Simulation summary

When Co2Cu2Al [Imm2] (-1.5% uniaxial strain along [100]) is calculated with GGA-PBEsol, the magnetization M is 0.53 μB/atom.

When a two-dimensional structure of MnPS3 is calculated with rSCAN (remark: not the ground state), the magnetization M is 0.99 μB/atom.

When Al5Co2MnPtAu [Pm] is calculated with GGA-PBE, the magnetization M is 0.13 μB/atom.

When LiPdVF6 [P-31c] is calculated with PBE+U, the magnetization M is 0.00 μB/atom.

When FeCo2 [P-6m2] (at 12 GPa) is calculated with GGA-PBEsol (remark: doubtful: a reported test of magnetic order or of stability may not show what is said of it), the magnetization M is 0.56 μB/atom.

We ran DFT-LDA on Hf2CoNiSi2 [R3m] (+1% uniaxial strain along [0001], other dimensions held) and found that its magnetization M is 0.00 μB/atom.

We ran PW91 on FeCo2Au4 [R-3m] and found that its magnetization M is 0.91 μB/atom.

When FeCoMnNi [Pmmm] is calculated with GGA-PBEsol, the magnetization M is 1.04 μB/atom. In the lab, FeCoMnNi (fcc, Fm-3m) shows a saturation moment per atom of 0.19 μB (as-cast, not at 0 K).

When La3Ru4Fe4B6 [Fmm2] (+4.5% shear strain between [010] and [100]) is calculated with GGA-PBEsol, the magnetization M is 0.15 μB/atom.

When Sr2Cr3MnO8 [P2_1] is calculated with PBE+U, the magnetization M is 0.93 μB/atom.

When L12 Fe3Pt [Pm-3m] (at 3 GPa) is calculated with r²SCAN, the magnetization M is 2.38 μB/atom. When Fe0.75Pt0.25 (Pm-3m) at ambient pressure is measured, the saturation moment per atom is 2.15 μB.

We ran r²SCAN on Co3TlN [Pm-3m] (spins ferromagnetic) and found that its magnetization M is 0.69 μB/atom.